Simulation summary

MgAsF5 (#71) / PET-MAD-S 1.6 (machine-learned potential) (remark: without LO-TO splitting) / ω_max(Γ) 741 1/cm
hexagonal C40 titanium disilicide, +1.5% strain applied along the [1-100] axis / HSEsol / density of electronic states g(E) within roughly 0.2 eV on either side of the Fermi level 0.307 states/eV per atom / energy difference ΔE with respect to the unstrained lattice 3.223 meV atom⁻¹ / uniaxial tensile stress (negative in compression) 5.003 GPa
Ba2ZnO3 (barium zinc oxide) (#164) / HSE06+BSE / real part of the complex refractive index at 589 nm with excitonic effects 2.334
Mg4PtPdGe2 (magnesium platinum palladium germanide) (#187) / GGA-PBEsol / computed bandgap 0.00 eV
BaIn2O4 (barium indium oxide) (#139), constrained to the SrIn2O4 lattice / r2SCAN+D3(BJ) / computed bandgap 1.52 eV [measured: unstrained BaIn2O4 (monoclinic, P21/c): band gap 2.8 eV (powder, diffuse reflectance)]
PbSrTeO6 (#149) / r²SCAN / Debye characteristic temperature from elastic data 344.2 K
CO2 (Pa-3) / r²SCAN (remark: doubtful: it includes the strain energy of another functional's geometry) / ΔEf -1.40 eV per atom
intermetallic VWMoMn (#131), -1% strain applied along the [001] axis / r²SCAN / average lateral strain 0.237 %
Lu2BiO2 (lutetium bismuth oxide) (#139), P = 8 GPa / r²SCAN / V/N 17.6 Å3/atom
TaSrNO2 (#26), -1% strain applied along the [010] axis / WC / effective mass of electrons 0.60 m0
Pt8Cu (I4/mmm) / GGA-PBEsol / lowest zone-center optical phonon frequency (negative if imaginary) 97.38 1/cm
C28H16N2 (#15) / HSE06+D3 / computed bandgap 2.19 eV
Sc3HfN4 (scandium hafnium nitride) (#65), -3% strain applied along the [001] axis / MACE-MPA-0 (machine-learned potential) / energy difference ΔE with respect to the unstrained lattice 14.67 meV atom⁻¹ / uniaxial tensile stress (negative in compression) -14.02 GPa
Sc3Zr3MnSb2 (scandium zirconium manganese antimonide) (#189) / PET-OMat-S (machine-learned potential) / lowest zone-center optical phonon frequency (negative if imaginary) 66.93 1/cm
La4AsTe7 (#115) / HSE06 / density of electronic states g(E) within roughly 0.4 eV on either side of the Fermi level 0.149 states/eV per atom
Ga6InP5As2 (#160) / GGA-PBEsol / effective mass of electrons 0.08 m0
Cr3PtAu4 (P2/m), -1.2% uniaxial strain along [100] / GGA-PBEsol / density of electronic states g(E) within roughly 0.4 eV on either side of the Fermi level 0.686 states/eV per atom / largest local spin magnetic moment μ_spin 3.359 μ_B / energy difference ΔE with respect to the unstrained lattice 2.157 meV atom⁻¹ / uniaxial tensile stress (negative in compression) -3.031 GPa
Ba2MnSe4 (barium manganese selenide) (#69), -1% strain applied along the [100] axis / r²SCAN (remark: not the ground state) / V/N 28.4 Å3/atom
intermetallic V3Co2 (#15) / r2SCAN+rVV10 / density of electronic states g(E) within roughly 0.4 eV on either side of the Fermi level 1.195 states/eV per atom
SnMg3Si2O8 (#12) / r²SCAN / optical reflectivity at a wavelength of 589 nm 10.86 % / index of refraction at 589 nm 1.983 / absorption index k at 589 nm 0.000 / index of refraction at 193 nm 1.789 / absorption index k at 193 nm 0.383
neon (#225), P = 4 GPa / LDA / GH 11.23 GPa / modulus of elasticity (Hill average) 30.17 GPa / elastic tensor component C11 40.08 GPa / elastic tensor component C12 28.28 GPa / elastic tensor component C44 17.24 GPa
CsCoZrF7 (cesium cobalt zirconium fluoride) (#63) / PBE+U / ΔEf -3.39 eV per atom
C2H6Zn (P21/c), at 2 GPa / MACE-MPA-0+D3(BJ) (machine-learned potential) (remark: doubtful: it relaxed to a cell whose proportions differ from the given one's by over 8%) / V/N 9.4 Å3/atom
FeTi2Te4 (iron titanium telluride) (#12) / PET-OMat-S (machine-learned potential) / incompressibility 40 GPa